Within DFT (PBE), LaGdO2Se [P3m1, no. 156] is found to have a density of 6.905 g/cm3, a mean nearest-neighbour (NN) spacing of 2.489 Å, a lattice constant a of 4.008 Å, a lattice parameter c of 7.039 Å and an average Se-site bond length (12 nearest neighbors) of 3.298 Å. Within DFT (PBEsol), Sn2ZrTiO6 [I4mm] is found to have a density of 5.847 g/cm3, a mean nearest-neighbour (NN) spacing of 1.996 Å, a lattice constant a of 5.548 Å and a lattice parameter c of 8.720 Å. Experiment gives ZrS2 (hexagonal, P-3m1) a density of 3.87 g/cm³. ZrS2 (zirconium disulfide) [Pca2_1, no. 29] was studied in r2SCAN meta-GGA, where its density equals 4.250 g/cm3, its mean nearest-neighbour (NN) spacing equals 2.540 Å, its lattice constant a equals 6.431 Å, its unit cell dimension b equals 6.107 Å, its lattice parameter c equals 6.181 Å and its average Zr-site bond length (7 nearest neighbors) equals 2.633 Å. Experiment gives Ni (Fm-3m) a density of 8.8 g/cm³ and a = 3.52 Å. fcc nickel was studied in DFT (PBE), where its density equals 8.941 g/cm3, its mean nearest-neighbour (NN) spacing equals 2.489 Å, its lattice constant a equals 3.520 Å and its average Ni-site bond length (12 nearest neighbors) equals 2.489 Å. Within DFT (PBE), V6FeGe [Pm-3, no. 200] is found to have a density of 6.882 g/cm3, a mean nearest-neighbour (NN) spacing of 2.378 Å, a lattice constant a of 4.714 Å and an average Fe-site bond length (12 nearest neighbors) of 2.621 Å. Within DFT (PBE), LaGaSe3 [Imma] is found to have a density of 5.746 g/cm3, a mean nearest-neighbour (NN) spacing of 2.692 Å, a lattice constant a of 6.944 Å, a unit cell dimension b of 10.38 Å, a lattice parameter c of 7.146 Å and a shortest distance between gallium and a neighbouring atom of 2.582 Å. InB3N4 [P-6m2, no. 187] was studied in PBE+D3(BJ), where its density equals 3.536 g/cm3, its mean nearest-neighbour (NN) spacing equals 1.704 Å, its lattice constant a equals 2.951 Å, its lattice parameter c equals 12.66 Å and its average In-site bond length (3 nearest neighbors) equals 1.703 Å. Within DFT (PBEsol), ordered Ba0.5Ca0.5HfO3 [Pm, no. 6] is found to have a density of 7.431 g/cm3, a mean nearest-neighbour (NN) spacing of 2.145 Å, a lattice constant a of 4.163 Å, a unit cell dimension b of 5.818 Å, a lattice parameter c of 5.816 Å and an angle between the a and c axes of the conventional cell of 90.62 °. NbCrCN [P3m1, no. 156] was studied in DFT (PBE), where its density equals 7.290 g/cm3, its mean nearest-neighbour (NN) spacing equals 2.103 Å, its lattice constant a equals 2.854 Å, its lattice parameter c equals 5.519 Å and its average Cr-site bond length (6 nearest neighbors) equals 2.069 Å. When ScAlO3 (perovskite, Pnma) is measured, the density is 4.28 g/cm³. Within DFT (PBE), ScAlO3 [R-3c] is found to have a density of 4.104 g/cm3, a mean nearest-neighbour (NN) spacing of 1.930 Å, a lattice constant a of 5.165 Å, a lattice parameter c of 12.60 Å and an average Al-site bond length (6 nearest neighbors) of 1.902 Å. ordered InGa0.5Al0.5S3 [R3, no. 146] (ordered, space group R3, 50% unlike pairs) was studied in DFT (PBEsol), where its density equals 4.377 g/cm3, its mean nearest-neighbour (NN) spacing equals 2.434 Å, its lattice constant a equals 6.325 Å and its lattice parameter c equals 34.08 Å. Within DFT (PBE), GeTi3O8 [Cmmm, no. 65] is found to have a density of 4.552 g/cm3, a mean nearest-neighbour (NN) spacing of 1.940 Å, a lattice constant a of 6.508 Å, a unit cell dimension b of 6.518 Å, a lattice parameter c of 5.921 Å and an average Ti-site bond length (6 nearest neighbors) of 1.973 Å. Y2GaAl2N5 [R3m, no. 160] was studied in DFT (PBEsol), where its density equals 4.589 g/cm3, its mean nearest-neighbour (NN) spacing equals 1.973 Å, its lattice constant a equals 3.329 Å, its lattice parameter c equals 42.02 Å and its average Y-site bond length (4 nearest neighbors) equals 2.187 Å. PbAl2CGe [P3m1, no. 156] was studied in DFT (PBE), where its density equals 5.955 g/cm3 and its lattice constant a equals 3.416 Å. Within DFT (PBEsol), LaTi2SbO6 [Cm, no. 8] is found to have a density of 6.100 g/cm3, a mean nearest-neighbour (NN) spacing of 1.997 Å, a lattice constant a of 5.710 Å, a unit cell dimension b of 5.476 Å, a lattice parameter c of 7.913 Å and an angle between the a and c axes of the conventional cell of 95.47 °. Within DFT (PBE), Nb2S5 [P2/m, no. 10] is found to have a density of 3.247 g/cm3, a mean nearest-neighbour (NN) spacing of 2.343 Å, a lattice constant a of 5.014 Å, a unit cell dimension b of 4.731 Å, a lattice parameter c of 7.798 Å and an angle between the a and c axes of the conventional cell of 106.9 °. B2 MnZn [Pm-3m] (-1.2% biaxial strain in the (001) plane) was studied in DFT (PBE), where its density equals 7.212 g/cm3, its mean nearest-neighbour (NN) spacing equals 2.621 Å, its shortest bond length from Zn to its first coordination sphere equals 2.621 Å, its maximum distance from Zn to its first-shell neighbors equals 2.621 Å and its (001) out-of-plane strain equals 2.477 %. Within PBE+D3(BJ), ordered GaSe0.5S0.5 [Cm, no. 8] is found to have a density of 4.484 g/cm3, a mean nearest-neighbour (NN) spacing of 2.398 Å, a lattice constant a of 15.82 Å, a unit cell dimension b of 3.698 Å, a lattice parameter c of 11.65 Å and an angle between the a and c axes of the conventional cell of 125.3 °. Ag5CuSn6 [P-3m1] was studied in DFT (PBEsol), where its density equals 8.380 g/cm3, its mean nearest-neighbour (NN) spacing equals 2.744 Å, its lattice constant a equals 4.297 Å, its lattice parameter c equals 16.29 Å and its average Ag-site bond length (8 nearest neighbors) equals 2.822 Å. Experimentally, unstrained AlN (P63mc) has a density of 3.255 g/cm³. AlN (aluminum nitride) [Fm-3m, no. 225] ((110)-plane biaxial strain: -1.5%) was studied in r2SCAN meta-GGA, where its density equals 4.222 g/cm3, its mean nearest-neighbour (NN) spacing equals 1.992 Å, its shortest bond length from N to its first coordination sphere equals 1.992 Å, its maximum distance from N to its first-shell neighbors equals 2.012 Å and its (110) out-of-plane strain equals 0.416 %. PdCoGeSi [Pm, no. 6] was studied in DFT (PBEsol), where its density equals 8.133 g/cm3, its mean nearest-neighbour (NN) spacing equals 2.336 Å, its lattice constant a equals 5.417 Å, its unit cell dimension b equals 3.309 Å, its lattice parameter c equals 6.062 Å and its angle between the a and c axes of the conventional cell equals 90.43 °. CsAuAgCl3 [Ama2, no. 40] was studied in DFT (PBE), where its density equals 4.307 g/cm3, its mean nearest-neighbour (NN) spacing equals 2.662 Å, its lattice constant a equals 6.223 Å, its unit cell dimension b equals 14.36 Å, its lattice parameter c equals 9.392 Å and its average Ag-site bond length (2 nearest neighbors) equals 2.549 Å. Within DFT (PBEsol), NbRe2 [P-3m1, no. 164] is found to have a density of 16.51 g/cm3, a mean nearest-neighbour (NN) spacing of 2.698 Å, a lattice constant a of 2.780 Å, a lattice parameter c of 6.996 Å and an average Re-site bond length (12 nearest neighbors) of 2.784 Å. InB5N6 [P3m1, no. 156] was studied in DFT (PBE), where its density equals 4.684 g/cm3, its mean nearest-neighbour (NN) spacing equals 1.633 Å, its lattice constant a equals 2.603 Å, its lattice parameter c equals 15.28 Å and its average In-site bond length (4 nearest neighbors) equals 2.526 Å. Within rev-vdW-DF2, MoReSe4 [P-6m2] is found to have a density of 8.170 g/cm3, a mean nearest-neighbour (NN) spacing of 2.537 Å, a lattice constant a of 3.305 Å, a lattice parameter c of 12.85 Å and an average Se-site bond length (3 nearest neighbors) of 2.537 Å. Fe4B3 [C2/c, no. 15] was studied in DFT (PBEsol), where its density equals 7.338 g/cm3, its mean nearest-neighbour (NN) spacing equals 1.948 Å, its lattice constant a equals 6.355 Å, its unit cell dimension b equals 4.924 Å, its lattice parameter c equals 7.539 Å and its angle between the a and c axes of the conventional cell equals 101.1 °. Within DFT (PBE), MgMn5S3Se3 [P3m1] is found to have a density of 3.597 g/cm3, a mean nearest-neighbour (NN) spacing of 2.481 Å, a lattice constant a of 4.112 Å, a lattice parameter c of 19.93 Å and an average Mn-site bond length (4 nearest neighbors) of 2.517 Å. Within PBE+D3(BJ), BiSbS3 [Cm, no. 8] is found to have a density of 5.764 g/cm3, a mean nearest-neighbour (NN) spacing of 2.700 Å, a lattice constant a of 6.850 Å, a unit cell dimension b of 11.86 Å, a lattice parameter c of 9.368 Å and an angle between the a and c axes of the conventional cell of 104.1 °. Within rev-vdW-DF2, SnCd3S4 [P4/mmm] is found to have a density of 5.673 g/cm3, a mean nearest-neighbour (NN) spacing of 2.716 Å, a lattice constant a of 3.935 Å, a lattice parameter c of 11.04 Å and an average Cd-site bond length (3 nearest neighbors) of 2.743 Å. Experiment gives MgAg (Pm-3m) a density of 6.05 g/cm³ (beta', single crystal, 250 K) and a = 3.23 Å (diffraction). B2 MgAg [Pm-3m] was studied in DFT (PBEsol), where its density equals 6.201 g/cm3, its mean nearest-neighbour (NN) spacing equals 2.843 Å, its lattice constant a equals 3.283 Å and its shortest distance between silver and a neighbouring atom equals 2.843 Å. TiAlB4 [Pmmm, no. 47] was studied in DFT (PBE), where its density equals 3.856 g/cm3, its mean nearest-neighbour (NN) spacing equals 1.949 Å, its lattice constant a equals 3.024 Å, its unit cell dimension b equals 3.224 Å, its lattice parameter c equals 5.215 Å and its average Ti-site bond length (12 nearest neighbors) equals 2.375 Å. Cd3S2Se [P3m1, no. 156] was studied in r2SCAN meta-GGA, where its density equals 5.003 g/cm3, its mean nearest-neighbour (NN) spacing equals 2.564 Å, its lattice constant a equals 4.219 Å, its lattice parameter c equals 20.68 Å and its average Cd-site bond length (4 nearest neighbors) equals 2.585 Å.